First-principles data

1. CsSe2Y (space group P63/mmc): GGA-PBE volume 32.9 Å3/atom
2. Fe6Ge6Zn (space group P6/mmm): r²SCAN volume 13.9 Å3/atom
3. CNZr2 (space group P4/mmm), non-spin-polarized: r²SCAN volume 12.6 Å3/atom
4. GePtU (space group P63mc): r²SCAN volume 20.5 Å3/atom; vs lab value: GePtU (Imm2): volume = 19.49 Å³/atom (diffraction)
5. Ga6IrPt6Sc4 (space group Im-3m): r²SCAN volume 16.3 Å3/atom
6. PbBiO2F (space group Pnma): r2SCAN+rVV10 volume 18.0 Å3/atom
7. KSe3Ta (space group C2/m), non-spin-polarized: r2SCAN+rVV10 volume 26.3 Å3/atom
8. AlCa2O5Sc (space group Cc): r²SCAN volume 12.8 Å3/atom
9. Bi3Br3CaO4 (space group I4mm): r2SCAN+rVV10 volume 19.9 Å3/atom
10. LaIr3Ge2 (space group P6/mmm): r²SCAN volume 17.8 Å3/atom
11. Heusler LuNi2Sn (space group Fm-3m): r²SCAN volume 16.0 Å3/atom; vs lab value: volume = 15.97 Å³/atom (diffraction)
12. LiSbSr (space group Pnma): r2SCAN+D3 volume 26.9 Å3/atom; vs lab value: volume = 27.29 Å³/atom (diffraction)
13. MnCrO4 (space group Cmmm): r²SCAN volume 9.3 Å3/atom; vs lab value: MnCrO4 (Cmcm): volume = 12.84 Å³/atom (298 K, diffraction)
14. NaGeN (space group P63mc): r2SCAN+rVV10 volume 14.0 Å3/atom
15. AgPSr (space group P-62m): r²SCAN volume 22.4 Å3/atom; vs lab value: AgPSr (P63/mmc): volume = 23.09 Å³/atom (diffraction)
16. EuIr3Ni2 (space group P6/mmm): r²SCAN volume 15.9 Å3/atom
17. Sc(ClO4)(SO4) (space group Fmm2): PBE0 volume 14.5 Å3/atom
18. O9Pr2Y4 (space group Cm): r²SCAN volume 14.6 Å3/atom
19. Ni16Pa6Si7 (space group Fm-3m): r²SCAN volume 14.1 Å3/atom
20. As2ClKO3 (space group R3m): r2SCAN+rVV10 volume 18.9 Å3/atom
21. AuNaO8Te2 (space group C2/m): r²SCAN volume 14.1 Å3/atom
22. BCLu3 (space group Pm-3m): r²SCAN volume 19.2 Å3/atom
23. C4MnMo7 (space group P1): r²SCAN volume 12.3 Å3/atom
24. S3SbTl3 (space group R3m): GGA-PBE volume 30.1 Å3/atom
25. C2TiV (space group R-3m): r²SCAN volume 9.5 Å3/atom
26. PtSeI (space group P2/m): r2SCAN+D4 volume 26.8 Å3/atom
27. AlMnO5Sr2 (space group Pnma): r2SCAN+U volume 13.1 Å3/atom
28. CrF4Sr (space group I4/mcm): r2SCAN+U volume 14.7 Å3/atom; vs lab value: volume = 14.64 Å³/atom (diffraction)
29. Au2Ba6Pb (space group Immm): r²SCAN volume 42.4 Å3/atom
30. Cl6Fr2LaNa (space group Fm-3m): r2SCAN0 volume 33.7 Å3/atom
31. BeIrLu (space group P4/nmm): r²SCAN volume 16.2 Å3/atom
32. Ni6Cd2B (space group Fm-3m): GGA-PBEsol volume 11.6 Å3/atom